Calculated properties

Q: What does r2SCAN+U give for Y2CoPa4O14 (yttrium cobalt protactinium oxide) (No. 12)?
A: The heat of formation is -3.79 eV/atom.

Experiment gives Li3VO4 (Pmn21) an optical gap of 3.87 eV (single crystal, UV-visible transmission edge).
Q: What does HSE06 hybrid DFT give for Li3VO4 (lithium orthovanadate) (No. 31)?
A: The calculated Eg is 5.77 eV.

Task: estimate the DFT (PBE) result for B2 Ba1 Hf1 O6 (No. 167).
Answer: net spin moment 0.00 μB/atom

Experiment gives Bi2Ge2Te5 (P-3m1) a formation enthalpy of -0.2418 eV/atom (powder, 298 K, EMF of concentration cells).
Q: What does r2SCAN+rVV10 give for trigonal Bi2Ge2Te5?
A: The heat of formation is -0.15 eV/atom.

Q: What does r2SCAN+U give for Ba2CrRuO6 (Fm-3m)?
A: The theoretical density is 6.90 g/cc.

Task: estimate the r2SCAN meta-GGA result for Zr3Os3Si2B (P-62m).
Answer: net spin moment 0.00 μB/atom

Q: What does r2SCAN+rVV10 give for Na2Mn3C9Cl8 (P-3m1)?
A: The heat of formation is -1.04 eV/atom.

Task: estimate the r2SCAN meta-GGA result for As1 F4 Li1 (No. 5).
Answer: average volume per atom 15.6 Å³ per atom

When MgSiP2 (I-42d) is measured, the band gap is 2.2 eV and the density is 2.29 g/cm³ (chalcopyrite, from lattice constants).
Q: What does HSE06 hybrid DFT give for chalcopyrite magnesium silicon phosphide?
A: The calculated smallest direct band-gap energy Eg,dir is 1.99 eV, the theoretical density is 2.28 g/cc and the E_compound − E_competing phases is -68 meV/atom.

Task: estimate the r2SCAN meta-GGA result for CsZn4P3 (P4/mmm).
Answer: r2SCAN electronic dielectric constant 8.59

Task: estimate the r2SCAN meta-GGA result for O12 Po1 Y6 (No. 148).
Answer: average volume per atom 13.9 Å³ per atom

Task: estimate the r2SCAN+rVV10 result for Tl3SbTe3 (R3m).
Answer: net spin moment 0.00 μB/atom

Task: estimate the r2SCAN meta-GGA result for Ba2HfNbO6 (barium hafnium niobium oxide) (No. 225).
Answer: theoretical density 7.53 g/cc, E_compound − E_competing phases 34 meV/atom, cohesive energy Ec 6.74 eV/atom and density of states at the Fermi level 0.24 per eV per atom

Task: estimate the r2SCAN+U+rVV10 result for MnScTiO4 (C2/c).
Answer: heat of formation -3.11 eV/atom

Task: estimate the DFT (PBE) result for Fe4Rh5Sb (C2/m).
Answer: net spin moment 0.00 μB/atom

Task: estimate the r2SCAN+rVV10 result for BiTeBrO2(TeO3) (Cm).
Answer: calculated smallest direct band-gap energy Eg,dir 3.24 eV

As measured, V2O3 (phase not stated) has an ordered moment of 1.2 μB (for V, antiferromagnetic phase).
Task: estimate the DFT (PBE) result for V2O3 (vanadium(III) oxide) (No. 141).
Answer: largest site-resolved magnetic moment 1.27 μ_B, μ0M 0.23 T and magnetic energy difference ΔE = E_other − EFM (lowest-energy other order) 39.7 meV per magnetic atom

Q: What does r2SCAN meta-GGA give for BeGeN2 (I-42d)?
A: The theoretical density is 4.95 g/cc, the E_compound − E_competing phases is 6 meV/atom and the cohesive energy Ec is 5.07 eV/atom.

Task: estimate the r2SCAN meta-GGA result for RbNaBe2F6 (rubidium sodium beryllium fluoride) (No. 2).
Answer: theoretical density 2.78 g/cc and cohesive energy Ec 4.80 eV/atom

Task: estimate the HSE06 hybrid DFT result for ZnBeSe2 (zinc beryllium selenide) (No. 122).
Answer: net spin moment 0.00 μB/atom

Q: What does HSE06 hybrid DFT give for HfSeS (P3m1)?
A: The calculated smallest direct band-gap energy Eg,dir is 2.48 eV.

Q: What does r2SCAN meta-GGA give for Mn3Si (Fm-3m)?
A: The net spin moment is 0.25 μB/atom.

Task: estimate the r2SCAN meta-GGA result for C1 Ca1 O6 S1 (No. 15).
Answer: theoretical density 2.45 g/cc, E_compound − E_competing phases 64 meV/atom and cohesive energy Ec 5.29 eV/atom

Task: estimate the r2SCAN meta-GGA result for Cr3W2O15 (chromium tungsten oxide) (No. 5).
Answer: heat of formation -1.88 eV/atom

Task: estimate the r2SCAN meta-GGA result for FeNiP2 (iron nickel phosphide) (No. 26).
Answer: heat of formation -0.41 eV/atom

Q: What does r2SCAN meta-GGA give for KCdBi (P63/mmc)?
A: The net spin moment is 0.00 μB/atom.

Task: estimate the PBE+U result for LiVCl3 (lithium vanadium chloride) (No. 182).
Answer: heat of formation -1.72 eV/atom

Task: estimate the PBEsol+DMFT at 600 K with a fixed double counting result for HfTaFe4 (F-43m) (double counting: fixed, kelvin: 600).
Answer: proportion of states on the magnetic ions at the poorer edge of the DMFT band gap, defined as 0 if the gap is absent or set by a broad band 0.0 %

Task: estimate the r2SCAN+U result for Sr2NiRuO6 (I4/m).
Answer: average volume per atom 12.0 Å³ per atom

Task: estimate the r2SCAN+rVV10 result for Cl2 Hg2 Te2 Zn1 (No. 24).
Answer: average volume per atom 29.2 Å³ per atom

Q: What does DFT (PBE) give for CsKHg2I6 (C2221)?
A: The net spin moment is 0.00 μB/atom.

Q: What does r2SCAN meta-GGA give for orthorhombic yttrium orthoaluminate?
A: The modulus of rigidity is 125.4 GPa and the Young's modulus E is 314 GPa.